Hf5FeSb2 (space group C2/c), Zn substituting for Fe, 1 in 4; HSE (remark: doubtful: it includes the strain energy of another functional's geometry); substitution energy: -1.0 eV
4Hb-tantalum(IV) sulfide, two-dimensional structure, 3L; rVV10; work function: 5.2 eV [lab value: TaS2 (P-3m1): work function = 5.2 eV]
MoOCl3 (space group C2), neutral Cl vacancy (site 1 of 3), 30-atom cell; BEEF-vdW; net spin moment of the cell: 7 μB; largest spin moment on one atom: 1.091 μB
Ca2NiCuSn4 (space group Amm2), (010) surface, 6.5 Å film; r²SCAN+rVV10; density of states within about 0.2 eV of the Fermi level: 0.543 states/eV per atom
tetragonal SrAu2Al2 (space group P4/nmm); HSE; density of states within about 0.4 eV of the Fermi level: 0.398 states/eV per atom
monoclinic Ba2VSe3S (space group P2_1); r²SCAN; density: 4.662 g/cm³; mean distance to the nearest neighbour: 2.563 Å; lattice constant a: 7.086 Å; lattice constant b: 6.861 Å; lattice constant c: 9.207 Å; β of the conventional cell: 108.9 °
orthorhombic MgLa2Zn4In3 (space group C222), In-site Au (4-fold site), on 1 of 9 sublattice sites; r²SCAN; lattice constant a: 6.326 Å; lattice constant b: 6.325 Å; lattice constant c: 11.29 Å; mean distance from the doped site to its 4 nearest neighbours: 2.629 Å; change in volume per atom: -0.851 %
SnGe3O4 (space group P1); r²SCAN+rVV10; volume: 16 Å³ per atom
Pd4Cu3As (space group I4/mmm), neutral As vacancy, 32-atom cell, from the pure elements; r²SCAN; defect formation energy: 1.2 eV
orthorhombic Ca4CuSe5 (space group Immm); HSE (remark: doubtful: it includes the strain energy of another functional's geometry); energy of formation: -1.7 eV per atom
(100)-oriented monoclinic Al3PAs2 surface (space group C2), film thickness 5.9 Å; GGA-PBEsol; electron affinity: 5.2 eV
trigonal Sc3PdCu8 (space group P3m1), neutral Pd on the Cu site (site 1 of 4), supercell of 36 atoms; HSE; density of states within about 0.4 eV of the Fermi level: 0.462 states/eV per atom
monoclinic wolframite scandium niobate, Nb-site Ba, on 1 of 4 sublattice sites; DD-RSH-CAM; calculated widest gap near the Fermi level: 2.007 eV; calculated gap between filled and empty levels: 1.670 eV; net spin moment of the cell: 3 μB; largest spin moment on one atom: 0.762 μB [lab value: undoped ScNbO4 (monoclinic wolframite-type, P2/c): band gap = 4.8 eV (powder, UV-vis diffuse reflectance)]
(10-10)-oriented hexagonal SrPtZn surface (space group P-62m), film thickness 12.5 Å; HSE; calculated band gap: 0.0 eV
tetragonal Nb2WCo9 (space group P4/mmm); r²SCAN; density of states within about 0.4 eV of the Fermi level: 0.786 states/eV per atom
trigonal La2RhPtP2 (space group P3m1), neutral La-site vacancy, 54-atom cell, μ_i = μ_i(pure element); mBEEF (remark: doubtful: it includes the strain energy of another functional's geometry); defect formation energy: 5.0 eV
monoclinic Ge11C (space group C2), Ge-site Ga (site 6 of 6), on 1 of 22 sublattice sites; LDA; calculated gap between filled and empty levels: 0.000 eV
α-ZrNI (space group Pmmn); rev-vdW-DF2; volume: 24 Å³ per atom
TiW3N4 (space group Imm2); r²SCAN+D3(BJ); density of states within about 0.2 eV of the Fermi level: 0.376 states/eV per atom
hexagonal lithium borocarbide (space group P6_3/mmc); r²SCAN; lattice constant a: 2.740 Å; lattice constant c: 6.990 Å; density: 2.175 g/cm³; mean distance to the nearest neighbour: 1.840 Å; shortest distance between two atoms: 1.582 Å [lab value: a = 2.75, c = 7.058 Å (hexagonal layered, ordered B-C layers, x-ray diffraction)]
Co2Al5 (space group P63/mmc), Mo substituting for Al (next to 6 Al and 6 Co), 1 in 20; SevenNet-0 (machine-learned potential); substitution energy: 0.9 eV
(0001)-oriented rhombohedral nickel surface (space group R-3m), film thickness 12.0 Å; HSE; density of states within about 0.2 eV of the Fermi level: 0.344 states/eV per atom; spin polarisation near the Fermi level: -32.27 %; largest spin moment on one atom: 1.023 μB
Sn3GeSSe7 (space group P3m1), neutral S-on-Sn antisite (site 3 of 3), 48-atom cell, from the pure elements; r²SCAN+rVV10 (remark: doubtful: it includes the strain energy of another functional's geometry); defect formation energy: 2.5 eV
InAlP2 (space group Cm), As substituting for P (site 1 of 6), 1 in 18; GGA-PBEsol; substitution energy: 0.2 eV